Within DFT (PBEsol), cubic GaN (+2.4% uniaxial strain along [001], other dimensions held) is found to have a calculated minimum direct band gap of 1.312 eV. In experiments on unstrained GaN (zincblende, F-43m), the band gap is 3.28 eV (0 K).
Al4S3Se3 (P2/m) (+1.5% uniaxial strain along [100]) was studied in PBEsol+D3(BJ), where its calculated minimum direct band gap equals 0.634 eV.
Within HSE06@PBE, barium zirconium tin oxide (Ba2ZrSnO6) (P4/mmm) (+1.2% biaxial strain in the (001) plane) is found to have a calculated minimum direct band gap of 4.239 eV. In the lab, unstrained BaZr0.5Sn0.5O3 (alloy, Pm-3m) shows a band gap of 4.2 eV (UV-vis diffuse reflectance at room temperature).
Within HSE06 hybrid DFT, cadmium zinc oxide (CdZn3O4) (Pm) (+1.5% biaxial strain in the (001) plane) is found to have a calculated minimum direct band gap of 1.824 eV. As measured, CdZn3O4 (alloy, P63mc) has a band gap of 2.46 eV (film, near-band-edge luminescence).
Within r2SCAN meta-GGA, lanthanum tantalum oxide (LaTaO4) (Pmn21) (on the lattice of LuTaO4) is found to have a calculated minimum direct band gap of 4.657 eV.
Within HSE06@PBE, MgGeNP (P3m1) (+2% uniaxial strain along [11-20]) is found to have a calculated minimum direct band gap of 2.724 eV.
Within PBE0@PBE, GaAlO3 (Cm) (+1.5% biaxial strain in the (001) plane) is found to have a calculated minimum direct band gap of 5.627 eV. Experimentally, GaAlO3 (alloy, R-3c) has a band gap of 6.45 eV (film, XPS energy-loss onset).
barium strontium zirconium oxide (BaSrZr2O6) (Amm2) (+1.2% uniaxial strain along [001]) was studied in r2SCAN meta-GGA, where its calculated minimum direct band gap equals 4.042 eV.
zinc chloride (ZnCl2) (R-3m) was studied in rev-vdW-DF2, where its calculated minimum direct band gap equals 4.145 eV.
Zn4S3Se (P3m1) (+1% biaxial strain in the (11-20) plane) was studied in HSE06@PBE, where its calculated minimum direct band gap equals 2.587 eV.
Within DFT-LDA, AlGa2B2N5 (Imm2) (-1.2% biaxial strain in the (001) plane) is found to have a calculated minimum direct band gap of 2.903 eV.
gallium aluminum phosphide (GaAl2P3) (P3m1) (-2.4% biaxial strain in the (0001) plane) was studied in RPBE, where its calculated minimum direct band gap equals 2.588 eV.
tungsten molybdenum oxide (WMoO6) (Amm2) (+1% biaxial strain in the (001) plane) was studied in HSE06@PBE, where its calculated minimum direct band gap equals 2.942 eV.
magnesium tin oxide (MgSn5O6) (Cm) (at 10 GPa) was studied in HSE06 hybrid DFT, where its calculated minimum direct band gap equals 0.951 eV.
Cd3SeTe2 (P3m1) (P3m1 order with 33% unlike pairs) was studied in HSE06@PBE, where its calculated minimum direct band gap equals 1.010 eV.
indium aluminum nitride (InAlN2) (P3m1) was studied in HSE06@PBE, where its calculated minimum direct band gap equals 1.643 eV. In the lab, Al0.5In0.5N (alloy, wurtzite, P63mc) shows an optical gap of 2.56 eV (film, sputtered on sapphire, degenerate n-type 10^20-10^21 cm-3, Burstein-Moss shifted).